r2SCAN gives tetragonal Au1 I4 Rb5 (I4/mmm) (+1% biaxial strain in the (001) plane) a volume of 50 Å³ per atom.
vdW-DF-cx gives ScPt2Cu (I4/mmm) a volume of 15 Å³ per atom.
r2SCAN gives Zr2N2Te (P63/mmc) (+1% biaxial strain in the (0001) plane) a volume of 17 Å³ per atom.
SevenNet-0 (machine-learned potential) predicts that Ge3Si2C (P3m1) (+1% biaxial strain in the (10-10) plane) has a volume of 18 Å³ per atom.
MACE-MPA-0 (machine-learned potential) gives hexagonal Ag1 Ti1 (P-6m2) a volume of 18 Å³ per atom. As measured, Ag1 Ti1 (P4/mmm) has a volume of 17.17 Å³/atom (diffraction).
GAM predicts that Al2NP (P3m1) has a volume of 15 Å³ per atom.
PET-MAD-S 1.6 (machine-learned potential) gives face-centered cubic platinum (+3% uniaxial strain along [111]) a volume of 16 Å³ per atom. As measured, unstrained Pt (Fm-3m) has a volume of 15.08 Å³/atom (diffraction).
PET-MAD-S 1.6 (machine-learned potential) gives trigonal yttrium sesquisulfide (P-3m1) a volume of 24 Å³ per atom. In the lab, Y2S3 (P21/m) shows a volume of 23.57 Å³/atom (293 K, diffraction).
PBEsol gives Sc2SbAsO6 (R3m) a volume of 14 Å³ per atom.
BLYP predicts that tetragonal Co2 Hf1 Si2 (I4/mmm) (+1.5% biaxial strain in the (100) plane) has a volume of 14 Å³ per atom.
PET-OMAD-S (machine-learned potential) predicts that monoclinic Ge2 Hf1 Zr1 (Pm) has a volume of 18 Å³ per atom.
HSE06 gives tetragonal Ba4 Zn1 (I4/m) a volume of 52 Å³ per atom.
HSE12s predicts that monoclinic Ba3 Cd1 Mg3 Pd3 Zn2 (Cm) has a volume of 28 Å³ per atom.
mBEEF predicts that tetragonal Bi1 O2 Y2 (I4/mmm) has a volume of 20 Å³ per atom.
vdW-DF3-opt1 gives tetragonal Au2 I1 Na3 (P4/mmm) a volume of 24 Å³ per atom.
PET-OMAD-S (machine-learned potential) gives B1 lead sulphide (-1% biaxial strain in the (111) plane) a volume of 26 Å³ per atom. Measurements on unstrained PbS (Fm-3m) find a volume of 25.86 Å³/atom (120 K, diffraction).